Computed values

Compound; Space group; Case; Theory; Remark; Result; lab value
Ba5 Br8 Cl2; #85; -; DFT (PBEsol); -; lowest Γ-point phonon frequency excluding acoustic modes (imaginary reported as negative) 39.75 cm-1; -
Y3Sc2AlN6; P3m1; -3% biaxial strain in the (0001) plane; DFT (PBE); doubtful; ΔE vs. the undeformed cell 30.63 meV per atom; -
GeSe; -; sheet, +3% uniaxial strain along a shortest lattice vector; DFT (PBEsol); -; "lattice parameter a 4.062 Å; unit-cell parameter b 3.989 Å; mean nearest-neighbour (NN) spacing 2.492 Å; thickness between the outermost atoms 2.639 Å; smallest first-neighbour distance of selenium 2.492 Å; maximum first-shell Se–neighbour separation r_max 2.704 Å"; -
Cd7 Hg1 S6 Te2; #156; -; DFT (PBEsol); -; V/N 27.1 A^3/atom; -
Zr10Al6O (zirconium aluminum oxide); #162; (11-20)-plane biaxial strain: -2.4%; r2SCAN meta-GGA; -; theoretical bandgap 0.00 eV; -
Ge3 Mo2 Si1; #38; -; r2SCAN meta-GGA; -; electronic density of states near the Fermi level (within about 0.2 eV) 0.134 states/eV per atom; -
Ge3 N8 Si2 Sn1; #6; (001)-plane biaxial strain: +0.8%; DFT (PBEsol); -; "ΔE vs. the undeformed cell 1.372 meV per atom; average in-plane stress (tensile positive) 2.265 GPa"; -
V2MoO8 (vanadium molybdenum oxide); -; 2D form; r2SCAN meta-GGA; doubtful; ionisation energy 8.73 eV; -
SrEuAl8 intermetallic; #65; -; PET-OMat-S (machine-learned potential); -; V/N 21.8 A^3/atom; -
Hf2 O7 Sb2; #227; -; SevenNet-0 (machine-learned potential); -; bulk elastic modulus 160 GPa; -
WZ InP; -; -; GW (G0W0 from PBE); -; theoretical direct band gap 1.064 eV; InP (P63mc): band gap 1.42 eV (nanostructure, 300 K, photoluminescence)
Lu2Y3V2O12 (lutetium yttrium vanadium oxide); #12; -; r2SCAN meta-GGA; -; magnetic moment 0.05 Bohr magnetons per atom; -